Calculated properties

With r²SCAN, we obtain for tetragonal Fe4NiSb4 (#87) a K0 of 63 GPa.

With r2SCAN+rVV10, we obtain for orthorhombic BaSc2Se4 (#63) a G of 34 GPa and a Young's modulus of 85 GPa.

Calculations on YRh2 (P63/mmc) with r²SCAN yield a G of 54 GPa and a Young's modulus of 145 GPa.

Calculations on the rhombohedral K2O3Sn2(10-17) surface with r²SCAN yield a surface formation energy of 0.44 J m-2.

With r2SCAN, quasi-harmonic to first order, we obtain for rhombohedral B4CsO6 (#148) a r²SCAN orientation-averaged coefficient of linear thermal expansion at 300 K of 10.9 ×10⁻⁶ K⁻¹, a Grüneisen γ (300 K, r²SCAN) of 0.66, a constant-volume thermal pressure coefficient at 300 K from the r2SCAN functional of 1.13 MPa/K, a linear thermal expansion coefficient along the a axis at 300 K (r2SCAN) of 0.5 ×10⁻⁶ K⁻¹, an αb (300 K, r2SCAN) of 0.5 ×10⁻⁶ K⁻¹ and a c-axis CTE at 300 K (r2SCAN) of 31.5 ×10⁻⁶ K⁻¹.

Calculations on H_{i} in tetragonal Be2MgTe5Zn2 (#115) with r2SCAN, against HSE06's band edges yield a donor level below the CBM of 1.78 eV, an acceptor ionization energy ΔEA from the valence band edge of 0.67 eV, an energy separation between the deepest defect level and the nearest band edge of 0.67 eV and a ΔE_form(H_i, q = +1, EF = E_VBM) for a H2 gas reservoir of 1.44 eV.

With r2SCAN+rVV10, we obtain for Ge2MoO6 (C2/m) a maximum atomic magnetic moment μ_max of 0.32 Bohr magnetons, a μ_0M_s of 0.00 T and a magnetic energy difference ΔE = E_other − EFM (lowest-energy other order) of -6 meV per magnetic atom.

Calculations on the (0001) surface of V2Ag6C (P-3m1) with PET-MAD, on structures that it relaxed and DFT didn't (remark: on the second side of (0001), next to Ag) yield an activation energy for dissociative chemisorption of H2O(g) (ML potential energies and geometries) of 1.33 eV, an activation energy for H2O* dissociation (ML potential energies and geometries) of 1.59 eV, a transition-state energy for H2O dissociation (MLIP energies and geometries) of 1.33 eV and a dissociative adsorption energy of H2O with fragments on neighboring sites, relaxed and evaluated with a machine-learned potential of 0.96 eV.

Calculations on rhombohedral Li8Mn13O32 (#155) with r²SCAN (remark: the magnetic order is undecided) yield a maximum atomic magnetic moment μ_max of 2.58 Bohr magnetons, a μ_0M_s of 0.77 T, a magnitude of the spin polarization at the Fermi level of 100 % and a magnetic energy difference ΔE = E_other − EFM (lowest-energy other order) of 2 meV per magnetic atom.

With HSE06, we obtain for LiIn4Al3As6Te2 (P-4m2) a theoretical band gap of 1.47 eV.

Calculations on monoclinic CaHf7S12 (#5) with r²SCAN yield a V/N of 20.5 A^3/atom.

With r2SCANh, we obtain for tetragonal Cd8Mg7P32Si16Sn (#81) a theoretical band gap of 0.42 eV.

With r²SCAN, we obtain for orthorhombic O2Pb (#58) a V/N of 14.1 A^3/atom. In the lab, O2Pb (P42/mnm) shows a volume of 13.88 Å³/atom (diffraction).

Calculations on TlCuS (Pnma) with r2SCAN+rVV10 yield a ρ of 7.95 g/cm³, an E_compound − E_competing phases of -17 meV per atom and an E_coh per atom of 3.54 eV/atom.

With RPBE, we obtain for cubic In4Mo3Pd25 (#225) (compare: mixture) a V0 (RPBE) of 16.33 A^3/atom, an E_form (GGA-RPBE) of -0.226 eV/atom and a maximum local magnetic moment (RPBE) of 0.36 Bohr magnetons.

With PBEsol, we obtain for monoclinic C5Hf2Sc4 (#12) a G of 105 GPa and a Young's modulus of 251 GPa.